{"compound": "BeZnSeTe", "space_group": "Pmm2", "system": "-2% biaxial strain in the (010) plane", "method": "MACE-MPA-0 (machine-learned potential)", "volume per atom [Å3/atom]": 22.6}
{"compound": "Na2CO3", "space_group": "P63/mmc", "system": "-1% biaxial strain in the (0001) plane", "measured": "unstrained Na2CO3 (C2/m): volume 11.56 Å³/atom (295 K, diffraction)", "method": "DFT (LDA)", "volume per atom [Å3/atom]": 11.4}
{"compound": "Li3NbS2Se2", "space_group": "Cmm2, orthorhombic", "method": "DFT (PBEsol)", "volume per atom [Å3/atom]": 28.4}
{"compound": "CuAl2-type AgIn2", "system": "under uniaxial strain of +1.5% in the [001] direction", "measured": "unstrained AgIn2 (I4/mcm): volume 22.17 Å³/atom (diffraction)", "method": "r²SCAN+SOC", "volume per atom [Å3/atom]": 22.5}
{"compound": "Sn4Hg2S3Te3", "space_group": "Pm, monoclinic", "method": "DFT (PBEsol)", "volume per atom [Å3/atom]": 28.6}
{"compound": "Au5Zn4Ge", "space_group": "P4/mmm", "method": "DFT (r2SCAN)", "volume per atom [Å3/atom]": 16.2}
{"compound": "orpiment (As2S3)", "space_group": "P2_1/c, monoclinic", "system": "under uniaxial strain of -2.4% in the [001] direction", "measured": "unstrained As2S3 (P21/c): volume 23.38 Å³/atom (diffraction)", "method": "MACE-MPA-0+D3(BJ) (machine-learned potential)", "volume per atom [Å3/atom]": 22.5}
{"compound": "Zr4Fe7Ge6", "space_group": "Im-3m, cubic", "system": "+4.5% biaxial strain parallel to (001)", "method": "PET-OMat-S (machine-learned potential)", "volume per atom [Å3/atom]": 15.5}
{"compound": "Rb2WBr2I4", "space_group": "I4/mmm, tetragonal", "method": "DFT (r2SCAN)", "volume per atom [Å3/atom]": 38.4}
{"compound": "TiPd2NiGe2", "space_group": "P-4m2, tetragonal", "method": "SevenNet-l3i5 (machine-learned potential)", "volume per atom [Å3/atom]": 14.9}
{"compound": "ZrTe2", "space_group": "P6_3mc, hexagonal", "method": "r²SCAN+D3(BJ)", "volume per atom [Å3/atom]": 31.5}
{"compound": "Sr3Al3Si2SbO14", "space_group": "P321, trigonal", "system": "+1.5% biaxial strain parallel to (0001)", "method": "hybrid DFT (HSE06)", "volume per atom [Å3/atom]": 13.0}
{"compound": "Zn4MnSe4Te", "space_group": "I-4, tetragonal", "method": "DFT (PBEsol)", "volume per atom [Å3/atom]": 23.7}
{"compound": "Bi3SbS2Te4", "space_group": "R3m, rhombohedral", "system": "-3.6% biaxial strain parallel to (0001)", "method": "HSE06+D3", "volume per atom [Å3/atom]": 29.8}
{"compound": "CoNi", "space_group": "Pm-3m", "method": "MS1", "volume per atom [Å3/atom]": 11.1}
{"compound": "kotulskite (PdTe)", "space_group": "P6_3/mmc, hexagonal", "measured": "volume 21.17 Å³/atom (diffraction)", "method": "hybrid DFT (HSE06)", "volume per atom [Å3/atom]": 21.4}